{"formula": "Al1 In1 O3", "sg": "No. 194", "xc": "DFT-PBE", "volume [Å³/atom]": 11.2}
{"formula": "As1 Pd1 Pu1", "sg": "No. 194", "xc": "DFT-r2SCAN", "volume [Å³/atom]": 21.0}
{"formula": "Au1 Ge1 Pd1 Tb1", "sg": "No. 33", "xc": "DFT-PBE", "volume [Å³/atom]": 19.5}
{"formula": "Hf2MnFe", "sg": "P4/mmm", "xc": "DFT-r2SCAN", "volume [Å³/atom]": 16.3}
{"formula": "Bi1 Lu2 O2", "sg": "No. 139", "xc": "DFT-r2SCAN", "volume [Å³/atom]": 19.0}
{"formula": "I1 La3 Sn2", "sg": "No. 12", "xc": "DFT-PBE", "volume [Å³/atom]": 35.9}
{"formula": "Al1 Si2 Ti1", "sg": "No. 139", "xc": "DFT-PBE", "volume [Å³/atom]": 14.4}
{"formula": "CrTiO3", "sg": "P2/m", "xc": "r2SCAN+U", "volume [Å³/atom]": 10.9}
{"formula": "Na2U3O10", "sg": "I4/mmm", "case": "no spin", "xc": "r2SCAN+U", "volume [Å³/atom]": 14.3}
{"formula": "H1 Si4", "sg": "No. 64", "xc": "DFT-PBE", "volume [Å³/atom]": 19.5}
{"formula": "Be2CdAs2", "sg": "P-3m1", "xc": "DFT-r2SCAN", "volume [Å³/atom]": 16.8}
{"formula": "Na2 S2 Zn1", "sg": "No. 72", "xc": "DFT-PBE", "volume [Å³/atom]": 21.6}
{"formula": "Al1 Fe5", "sg": "No. 12", "xc": "DFT-r2SCAN", "volume [Å³/atom]": 11.9}
{"formula": "MnRhP", "sg": "P4/nmm", "xc": "r2SCAN+rVV10", "volume [Å³/atom]": 12.5}
{"formula": "Br5 Kr1 Nb1", "sg": "No. 2", "xc": "r2SCAN+rVV10", "volume [Å³/atom]": 32.4}
{"formula": "Cl2 Ni1", "sg": "No. 44", "xc": "r2SCAN+U+rVV10", "volume [Å³/atom]": 19.3, "observed": "Cl2 Ni1 (R-3m): volume = 20.31 Å³/atom (diffraction)"}